Computed values

Formula  Symmetry  System  Theory  Remark  Result  measured
GeSbAsO6  P312  -  HSE06  -  volume 11.4 Å³/atom  -
ZnCdNa2F6  No. 146  -  an optimally tuned hybrid (PBE-based)  -  tuned share of exact exchange at short range 43.2 %; spread of the Wannier function that it's tuned on 0.70 Å²  -
Li2KBN2  No. 139  -  r²SCAN  -  magnetic moment 0.00 μB/atom  -
CsK3Au3  P63/m  -  r²SCAN  -  formation energy -0.28 eV/atom  -
Bi(C2O4)(OH)  No. 62  -  HSE06  -  magnetic moment 0.00 μB/atom  -
GaGeO6P  No. 1  -  HSE06  -  calculated band gap 5.83 eV  -
PtSrNa  No. 62  wavelength: 633, thickness: 10  PBEsol  -  mean absorption of a small sphere in water from 400 to 700 nm 22.7 μm² per μm³; mean absorption of a small sphere in water from 700 to 1350 nm 10.9 μm² per μm³; mean ε2 of the transitions between bands from 800 to 2500 nm 21.4  -
SnTl2F6  No. 164  -  PBEsol  -  volume 16.8 Å³/atom  -
Li3ScB2O6  No. 14  -  r²SCAN  -  static dielectric constant 9.6  -
AlLuB4  No. 65  -  r2SCAN+rVV10  -  density 6.98 g/cm³; energy above competing phases -38 meV/atom; cohesive energy 6.14 eV/atom; states at Fermi level 0.11 per eV per atom  -
PtCaP  No. 187  -  r2SCAN, for the best-conducting or the mean polarisation  above a zero of ε1 at 1.06 eV that is too damped to count  energy of the lowest plasmon for the best-conducting or the mean polarisation 14.60 eV  -
FeP4  No. 20  -  r²SCAN  -  volume 14.1 Å³/atom  volume = 14.13 Å³/atom (diffraction)